DFT results

Crystal; Symmetry; System; Theory; Remark; Result; observed
W2Se3S; -; isolated sheet, in-plane strain: +2%, biaxial; WC; -; electron affinity 4.01 eV; -
BaSrTi2O6; P4/mmm, no. 123; uniaxially strained by -2.4% along [100]; RPBE; -; "energy relative to the unstrained cell 6.429 meV/atom; uniaxial stress, positive in tension -6.657 GPa"; -
In5SbAs4; I-4m2, no. 119; -; vdW-DF; -; calculated band gap 0.00 eV; -
Pt6SiGe2; P-6; -; PET-OMat-S (machine-learned potential); -; "shear modulus (Hill average) 22.78 GPa; Young's modulus (Hill average) 65.55 GPa; elastic constant C11 206.1 GPa; elastic constant C12 191.1 GPa; elastic constant C13 155.6 GPa; elastic constant C33 201.8 GPa"; -
SnO; Pmn21; -; r2SCAN+rVV10; -; calculated smallest direct gap 2.360 eV; SnO (P4/nmm): smallest direct gap 2.27 eV
ZrTa6C7; R-3m; -1% uniaxial strain along [0001]; DFT-PBEsol; -; "lattice constant a 3.168 Å; lattice constant c 53.67 Å; density 13.47 g/cm³; mean distance to the nearest neighbour 2.223 Å; shortest distance from C to its first shell of neighbours 2.213 Å; longest distance from C to its first shell of neighbours 2.296 Å"; -
Mo2S3Se; P-3m1, no. 164; biaxial ε∥ = +3%, (0001) plane; GFN1-xTB (tight binding); doubtful: it relaxed to a cell whose proportions differ from the given one's by over 8%; "hole mass (harmonic mean over directions) 1.163 m_e; energy relative to the unstrained cell 17.60 meV/atom; mean in-plane stress, positive in tension 4.844 GPa"; -
HfZr2TiO8; I-4; +3% uniaxial strain along [001]; DFT-PBEsol; -; mean electron effective mass 2.92 m_e; -
Ti2NbCo9; Cmmm, no. 65; uniaxially strained by +1.2% along [100]; DFT-PBEsol; -; calculated band gap 0.00 eV; -
NbHf2C2N; P3m1, no. 156; -; DFT (LDA); -; calculated band gap 0.00 eV; -
Ruddlesden-Popper Sr2ZrO4; -; -; CHGNet 0.3.0 (machine-learned potential); -; volume 16.0 Å³/atom; -
BN; F-43m, no. 216; -; DFT-PBE; without LO-TO splitting; highest zone-center phonon frequency 1026 cm-1; highest zone-centre phonon 1055 cm⁻¹ (zinc blende, UV Raman)
Zn2SnSiO6; R3, no. 146; biaxial ε∥ = +1%, (11-20) plane; DFT-PBEsol; -; mean electron effective mass 0.24 m_e; -
FeNi2As2O9; P1; -; DFT-r2SCAN; -; largest spin moment on one atom 4.040 μB; -
SrPd2Ge2; I4/mmm, no. 139; external pressure of 8 GPa; revTPSS; -; calculated band gap 0.00 eV; SrPd2Ge2 (ThCr2Si2 type, I4/mmm) at ambient pressure: band gap 0 eV (a metal, no gap)
antiperovskite MgCCo3; Pm-3m, no. 221; AFM, alternating (111) planes; DFT-PBE; -; "density 6.616 g/cm³; mean distance to the nearest neighbour 2.040 Å"; -
Ga3AsSb2; Imm2, no. 44; uniaxially strained by -2.4% along [100]; PET-OMAD-S (machine-learned potential); -; volume 26.1 Å³/atom; -
MgO; R-3m, no. 166; biaxial ε∥ = +1.5%, (0001) plane; DFT-PBEsol; -; volume 9.7 Å³/atom; unstrained MgO (Fm-3m): volume 9.33 Å³/atom (298 K, diffraction)
WMo; Cmmm, no. 65; biaxial ε∥ = -1%, (001) plane; MACE-MPA-0 (machine-learned potential); -; volume 15.7 Å³/atom; -
HfMoSi; Pnma; +2.25% shear strain between [100] and [010]; DFT-PBE; -; density of states within about 0.4 eV of the Fermi level 0.432 states/eV per atom; -
VW; Cmmm, no. 65; biaxial ε∥ = -2%, (001) plane; DFT-PBEsol; -; "density of states at the Fermi level 0.860 states/eV per atom; mean Fermi velocity 5.228 10⁵ m/s; energy relative to the unstrained cell 14.17 meV/atom; mean in-plane stress, positive in tension -8.197 GPa"; -
theta-CuGa2; P4/mmm, no. 123; +4.5% (001) biaxial strain, out-of-plane dimension fixed; DFT-r2SCAN; -; lowest optical phonon at the zone centre (negative if imaginary) 82.31 cm⁻¹; -
CaFe2Si4O12; C2, no. 5; -; DFT-r2SCAN; -; largest spin moment on one atom 4.200 μB; -
zinc-blende AlP; F-43m; +1.6% biaxial strain in the (111) plane, other dimensions held; GLLB-SC; -; calculated smallest direct gap 4.254 eV; unstrained AlP (zincblende, F-43m): smallest direct gap 3.62 eV (300 K, excitonic gap, photoluminescence)